Computed values

Mg5Sc3 (space group I4/mmm) by MACE-MPA-0 (machine-learned potential) (remark: without LO-TO splitting) → ω_max(Γ) 246 cm^-1
K2S2O5 (space group P2_1/m), nitrogen substituting for oxygen (site 1 of 3), 1 out of 20 by hybrid DFT (HSE06) → unit-cell edge length a 7.058 Å, cell parameter along the b axis 6.174 Å, lattice constant c 7.735 Å, average distance from the dopant site to its nearest neighbor 1.456 Å, change in cell volume per atom 0.976 %
ZnSnF6 (space group R-3), (10-10) facet, 7.6 Å thick layer by hybrid DFT (HSE06) → computed minimum direct energy gap 4.288 eV
LaCuS2 (space group P3m1) by r2SCAN+rVV10 → volume 22.4 Å3/atom; vs experiment: LaCuS2 (P21/c): volume = 20.86 Å³/atom (diffraction)
Pb7SSe4Te2 (space group Fmm2), In substituting for Pb (site 3 of 7), 1 in 14 by DFT (r2SCAN) (remark: doubtful) → net spin magnetisation per cell 0.000 μ_B, maximum atom-resolved spin moment 0.000 μ_B
WMoTe4, Ta substituting for W in a sheet, 1 in 6 by DFT (r2SCAN) (remark: doubtful) → substitution energy E_sub -0.86 eV
ScRh3Si7 (space group R-3c), aluminum substituting for silicon (9-fold site), 1 out of 28 by DFT (r2SCAN) → unit-cell edge length a 7.538 Å, lattice constant c 19.64 Å, mean dopant–neighbour distance over the 9 closest atoms 2.611 Å, change in cell volume per atom 0.329 %
Hf3Co2Zn3 (space group P31m), neutral cobalt vacancy defect, 24-atom supercell, referenced to the pure elements by DFT (PBEsol) → energy of formation 1.06 eV